Heusler NbCo2Al (space group Fm-3m), shear strain of +3% between the [001] and [110] directions | r2SCAN+rVV10 | density of states within about 0.2 eV of the Fermi level 0.212 states/eV per atom | mean Fermi velocity 4.515 10⁵ m/s | spin polarisation near the Fermi level 99.96 % | largest spin moment on one atom 1.184 μB | energy relative to the unstrained cell 5.015 meV/atom | shear stress 4.129 GPa; vs lab value: unstrained NbCo2Al (Fm-3m): ordered moment = 0.67 μB (for Co)
CoPt5Fe2 (space group I4/mmm) | BEEF-vdW | density of states within about 0.2 eV of the Fermi level 0.788 states/eV per atom | spin polarisation near the Fermi level -40.55 % | largest spin moment on one atom 3.165 μB
Mn1 Ta2 (space group I4/mmm) | AM05 | density of states within about 0.2 eV of the Fermi level 0.396 states/eV per atom | mean Fermi velocity 6.111 10⁵ m/s
Au1 In1 Ni1 (space group Imma), +1% [010] uniaxial strain | DFT-PBEsol | density of states within about 0.2 eV of the Fermi level 0.464 states/eV per atom | energy relative to the unstrained cell 0.350 meV/atom | uniaxial stress, positive in tension 0.737 GPa